{"formula": "ScPt2Zn3", "sg": "P6/mmm", "case": "-0.5% biaxial strain in the (0001) plane", "xc": "N12", "mean density of states in a window of roughly ±0.2 eV centred on EF [states/eV per atom]": 0.567, "elastic strain energy [meV atom⁻¹]": 0.701, "mean in-plane stress (negative in compression) [GPa]": -1.214}
{"formula": "NbRu2", "sg": "Immm", "xc": "DFT (PBEsol)", "D_calc [g/cm3]": 11.05, "mean nearest-neighbour distance [angstrom]": 2.687, "a-axis length [angstrom]": 2.768, "length of lattice vector b [angstrom]": 3.794, "lattice parameter c [angstrom]": 8.444, "avg. NN distance at the Ru site (12 neighbors) [angstrom]": 2.750}
{"formula": "blue gold (In₂Au)", "xc": "optB88-vdW", "volume [Å3/atom]": 25.3, "measured": "volume 22.91 Å³/atom (diffraction)"}
{"formula": "PtHfO₄", "sg": "#109", "xc": "MS-B86bl", "E_form [eV/atom]": -1.83}
{"formula": "Nb₂Mg₂O₇", "sg": "#12", "xc": "r2SCAN meta-GGA", "volume [Å3/atom]": 13.5}
{"formula": "CaNiSn", "sg": "P4/nmm", "xc": "DFT-LDA", "E_form [eV/atom]": -0.55}
{"formula": "RhMoV₂", "sg": "#123", "xc": "HSE06 hybrid DFT", "theoretical energy band gap [eV]": 0.00}
{"formula": "bct elemental silicon", "sg": "#139", "case": "+1.5% uniaxial strain along [001]", "xc": "DFT (PBEsol)", "elastic strain energy [meV atom⁻¹]": 2.394, "uniaxial stress (+ tensile, − compressive) [GPa]": 2.392}
{"formula": "PtRu", "sg": "#123", "xc": "PET-OMAD-S (machine-learned potential)", "minimum optical phonon frequency ω_min at the Γ point (imaginary modes negative) [cm-1]": 163.0}
{"formula": "Al₅In₂P₇", "sg": "#119", "xc": "DFT (PBEsol)", "directional harmonic mean hole mass ⟨1/mh*⟩⁻¹ [m0]": 0.319, "shear modulus (VRH average) [GPa]": 41.01, "polycrystalline Young's modulus (Hill) [GPa]": 105.3, "elastic constant C11 [GPa]": 145.0, "elastic constant C12 [GPa]": 36.83}
{"formula": "Cu2SbNS8", "sg": "C2", "xc": "r2SCAN+D3(BJ)", "directional harmonic mean hole mass ⟨1/mh*⟩⁻¹ [m0]": 1.694}
{"formula": "ordered Cd₀.₇₅Zn₀.₂₅S", "sg": "#121", "xc": "DFT (PBEsol)", "minimum optical phonon frequency ω_min at the Γ point (imaginary modes negative) [cm-1]": 57.79}